compound & space group & experiment & method & computed bandgap energy [eV] \\
\hline
14H-SiC & P3m1 & SiC (4H, P63mc): band gap = 3.2 eV (scanning tunnelling spectroscopy) & DD-RSH-CAM & 2.93 \\
ZnS & R3m & ZnS (β, zincblende, F-43m): band gap = 3.84 eV & HSE & 3.44 \\
BiPdSe & F-43m & BiPdSe (P213): band gap = 0 eV (a metal, no gap) & r2SCAN+rVV10 & 0.00 \\
Ag2CuSbSe4 & I-4 & - & HSE & 0.30 \\